DFT results

Task: estimate the PBE result for an isolated sheet of BiSbSeTe$_2$ (remark: doubtful).
Answer: ionisation energy 5.2 eV

In the lab, InTe (I4/mcm) shows a band gap of 0.22 eV (polycrystal, optical absorption).
Task: estimate the PBE0 result for hexagonal InTe (P$\bar{6}$m2).
Answer: calculated minimum direct band gap 1.411 eV

Q: What does vdW-DF-cx give for orthorhombic ordered W$_{0.5}$Mo$_{0.5}$N (Pmm2)?
A: The mean atomic volume is 10 Å³ per atom.

Q: What does PBE+U give for orthorhombic V$_4$Sb$_2$O$_9$ (Pbam)?
A: The a-axis lattice constant is 8.198 Å, the lattice parameter b is 8.468 Å and the unit-cell parameter c is 6.135 Å.

Q: What does PBE0@PBE give for double perovskite Ba$_2$CaTeO$_6$?
A: The calculated minimum direct band gap is 5.843 eV.

Q: What does PBE give for orthorhombic ordered SrHf$_{0.5}$Ti$_{0.5}$O$_3$ (Pmm2)?
A: The effective mass of electrons is 2.21 m₀.

Task: estimate the MACE-MPA-0 (machine-learned potential) result for tetragonal ErCoGa$_5$ (P4/mmm).
Answer: mean atomic volume 17 Å³ per atom

Task: estimate the PBEsol result for trigonal Co$_3$PdMn$_2$ (P3m1) ([0001]–[11$\bar{2}$0] shear strain: +2.25%).
Answer: density of states within about 0.2 eV of the Fermi energy 1.281 states/eV per atom, spin polarization P close to the Fermi level -34.47 %, maximum site-projected spin moment 1.719 μ_B, E$_{strain}$ 1.634 meV/atom and tangential stress 2.084 GPa

Q: What does r2SCAN give for trigonal GaAl$_2$As$_2$Sb (P3m1)?
A: The enthalpy of formation is -0.4 eV per atom.

Task: estimate the GFN1-xTB (tight binding) result for Mo2S3Se (P3m1) (remark: doubtful: it relaxed to a cell whose proportions differ from the given one's by over 8%).
Answer: mean atomic volume 18 Å³ per atom

Experiment gives InP (F-43m) a shear modulus of 34.3 GPa (isotropic average of measured elastic constants) and a Young's modulus of 92 GPa (zincblende, single crystal, 300 K, any direction within (111) plane, derived from measured elastic constants, ultrasound velocity).
Q: What does GFN1-xTB (tight binding) give for zinc-blende InP (F-43m)?
A: The shear modulus (VRH average) is 26.07 GPa, the VRH-averaged elastic modulus E is 69.34 GPa and the relative energy E$_{rel}$ (reference: R$\bar{3}$m structure) is -64.00 meV/atom.

Q: What does Tersoff (force field) give for wurtzite Si$_{0.5}$Ge$_{0.5}$ (-1.5% [1$\bar{1}$00] uniaxial strain)?
A: The lowest ω$_{opt}$(Γ) (< 0 if imaginary) is 126.7 cm⁻¹.